DFT results

Task: estimate the r2SCAN result for rhombohedral Sc2SnSb in R-3m, No. 166 (lattice parameters set to Sc2SnAs values).
Answer: lowest optical phonon frequency at Γ (imaginary shown as negative) 121.9 cm^-1

Q: What does r2SCAN give for orthorhombic NbPd2 in Cmcm, No. 63?
A: The density of electronic states g(E) within roughly 0.2 eV on either side of the Fermi level is 0.831 states/eV per atom, the Drude plasma energy ħω_p averaged over directions is 3.991 eV and the ⟨ρλ⟩ (orientational average) is 11.66 10⁻¹⁶ Ω m².

Task: estimate the PET-OMat-S (machine-learned potential) result for LaAgNiZn in R3m.
Answer: volume 21 Å^3/atom

Task: estimate the MACE-MPA-0 (machine-learned potential) result for orthorhombic TaPd2 in Cmcm, No. 63 ((001) in-plane biaxial strain of +1.6%, no out-of-plane cell relaxation) (remark: doubtful; without LO-TO splitting).
Answer: highest-frequency Γ mode without LO–TO splitting 193 cm^-1

Q: What does RPA@r2SCAN give for cubic WRu2Cu in Fm-3m, No. 225?
A: The enthalpy of formation is 0.1 eV per atom.

Task: estimate the PET-OMat-S (machine-learned potential) result for tetragonal V4Nb3 in I4/mmm, No. 139.
Answer: volume 16 Å^3/atom

Task: estimate the PBEsol result for SrBi2Ga2O7 in R32 (remark: doubtful).
Answer: hole eff. mass (directional harmonic avg.) 2.921 m₀

Q: What does PBEsol+SOC give for hexagonal Ru2Si in P-62m, No. 189?
A: The computed bandgap energy is 0.0 eV.

Q: What does r2SCAN give for tetragonal LaHgSi in I41md, No. 109?
A: The density of electronic states g(E) within roughly 0.2 eV on either side of the Fermi level is 0.530 states/eV per atom.

Task: estimate the r2SCAN result for tetragonal Ir2ZnGa in I4/mmm, No. 139.
Answer: a 4.252 Å, lattice constant c 6.023 Å, D_calc 15.85 g/cm3, average nearest-neighbor distance 2.605 Å and Ga–neighbour distance averaged over the 8 closest atoms 2.605 Å

Task: estimate the PET-OMAD-S (machine-learned potential) result for rhombohedral ordered Ga0.75Al0.25P0.25As0.75 in R3m, No. 160.
Answer: volume 22 Å^3/atom

Task: estimate the PBEsol result for Ca3WO6 in P21/c (+2.4% biaxial strain in the (100) plane).
Answer: computed Eg^dir 3.370 eV

Q: What does PBEsol give for trigonal TiCuAl4 in P3m1, No. 156?
A: The second-order elastic constant C33 is 148.8 GPa, the second-order elastic constant C44 is 43.76 GPa, the Drude plasma energy ħω_p averaged over directions is 5.175 eV, the free-carrier plasma energy in the ab plane is 5.575 eV, the c-axis unscreened plasma energy is 4.266 eV and the ⟨ρλ⟩ (orientational average) is 9.909 10⁻¹⁶ Ω m².

Task: estimate the PBEsol result for tetragonal ordered Sn0.5Ge0.5As in I-42d, No. 122 (remark: without LO-TO splitting).
Answer: highest-frequency Γ mode without LO–TO splitting 248 cm^-1

Task: estimate the PBEsol result for trigonal TiNbMo4 in P-3m1, No. 164.
Answer: computed bandgap energy 0.0 eV

Task: estimate the SG4 result for rhombohedral RuPtNiSi3 in R3m, No. 160.
Answer: volume 14 Å^3/atom

Q: What does MACE-MPA-0 (machine-learned potential) give for hexagonal Ti3Ir2CoAl3 in P-62m, No. 189 (remark: without LO-TO splitting)?
A: The highest-frequency Γ mode without LO–TO splitting is 307 cm^-1.

Q: What does WC give for trigonal RbLiHgF6 in P312, No. 149?
A: The volume is 18 Å^3/atom.

Task: estimate the LDA result for orthorhombic Ir2CuPtAl4 in C222, No. 21.
Answer: enthalpy of formation -0.8 eV per atom

Q: What does PET-MAD-S 1.6 (machine-learned potential) give for rhombohedral ordered Mg0.25Zn0.75S in R3m, No. 160?
A: The lowest optical phonon frequency at Γ (imaginary shown as negative) is 53.78 cm^-1.

Q: What does PET-MAD-S 1.6+D3(BJ) (machine-learned potential) give for rhombohedral ordered Na0.5Cs0.5SrCl3 in R3, No. 146?
A: The enthalpy of formation is -2.6 eV per atom.

Q: What does HSE06 give for tetragonal Be2CuAlTe4 in I-42m, No. 121 (external pressure of 1.5 GPa) (remark: without LO-TO splitting)?
A: The highest-frequency Γ mode without LO–TO splitting is 490 cm^-1.

Q: What does r2SCAN give for trigonal Ti2MoVN4 in P3m1, No. 156 (lattice parameters set to Cr2MoVN4 values)?
A: The density of electronic states g(E) within roughly 0.2 eV on either side of the Fermi level is 0.613 states/eV per atom.

Q: What does HSE06 give for NiAu2In4 in R-3m?
A: The lowest optical phonon frequency at Γ (imaginary shown as negative) is 55.92 cm^-1.

Q: What does PBEsol give for 4H-Ag in P63/mmc, No. 194 (uniaxial strain ∥ [11-20]: -1.2%)?
A: The volume is 17 Å^3/atom.
When unstrained Ag (P63/mmc) is measured, the volume is 18.04 Å³/atom (diffraction).

Task: estimate the r2SCAN result for tetragonal BaMgPd2Zn in I-4m2, No. 119.
Answer: ρ0 × λ (∥ c) 35.81 10⁻¹⁶ Ω m²

Q: What does r2SCAN give for Na2SrGeCl6 in R3 (remark: doubtful)?
A: The hole eff. mass (directional harmonic avg.) is 3.730 m₀.

Task: estimate the PBEsol result for tetragonal RbLiCdSe2 in I-4m2, No. 119.
Answer: enthalpy of formation -1.0 eV per atom

Task: estimate the HSEsol result for RbAgF2 in R-3m.
Answer: computed Eg^dir 5.227 eV

Q: What does HSE06 give for trigonal Cu2Co in P-3m1, No. 164?
A: The computed bandgap energy is 0.0 eV.

Q: What does HSE06 give for trigonal SrCoO6Cl in P312, No. 149 (remark: without LO-TO splitting)?
A: The highest-frequency Γ mode without LO–TO splitting is 796 cm^-1.

Q: What does r2SCAN+D3(BJ)-ATM give for orthorhombic InTaO4 in Cmmm, No. 65 (shear strain of +1.5% between the [010] and [100] directions)?
A: The computed Eg^dir is 3.072 eV.